We ran a search for surface states (r2SCAN+rVV10) on AgCu3Al4Se8 [P1] (remark: may differ on a face or cut of like energy) and found that its calculated reach of empty surface states into the gap is 0.00 eV, its calculated reach of filled surface states into the gap is 0.00 eV and its calculated part of the gap that surface states fill is 0.00 eV.
We ran HSE on LiCoAsO4 [Pnma] and found that its calculated least direct gap is 4.00 eV.
When orthorhombic Mg5SSe4 [#71] is calculated with HSE, the net moment is 0.0 μB per atom.
When cubic Co4HfMn(110) [#216] (slab: large) is calculated with r²SCAN, the adsorption energy of F by r2SCAN is -2.342 eV.
When monoclinic I2O11S2 [#14] is calculated with r2SCAN+rVV10, the volume is 14 Å³ per atom.
When triclinic As16Be16NP15Si16 [#1] is calculated with r2SCANh, the calculated band gap is 1.8 eV.
We ran r2SCANh on monoclinic Ag7Cd16Ga8NaS32 [#8] and found that its volume is 24 Å³ per atom.
We ran HSE on rhombohedral Bi3InSe6 [#160] and found that its calculated band gap is 1.0 eV. Experiment gives Bi1.5In0.5Se3 (alloy, R-3m) a band gap of 0.6 eV (film, optical).
When monoclinic Mg2S3Zn [#9] is calculated with HSE, the calculated least direct gap is 4.07 eV, the density is 2.67 g/cm³ and the energy above competing phases is 22 meV/atom.
When Ag2CdGeS4 [Pmn21] is calculated with HSE, the calculated least direct gap is 1.77 eV, the density is 4.72 g/cm³ and the energy above competing phases is -12 meV/atom. As measured, it has a density of 4.8334 g/cm³ (orthorhombic, Pmn2_1, X-ray density). As measured, Ag2CdGeS4 (orthorhombic, Pna2_1, Pna21) has a band gap of 2.32 eV.
We ran r²SCAN on monoclinic STa6 and found that its density is 15.14 g/cm³, its energy above competing phases is -1 meV/atom, its cohesive energy is 7.56 eV/atom and its states at Fermi level is 0.55 per eV per atom. Experimentally, it has a density of 15.18 g/cm³ (X-ray density).
When monoclinic BiS6Sc3 [#11] is calculated with DD-RSH-CAM with spin-orbit coupling, the calculated excess of the least direct gap over the band gap by DD-RSH-CAM is 0.12 eV.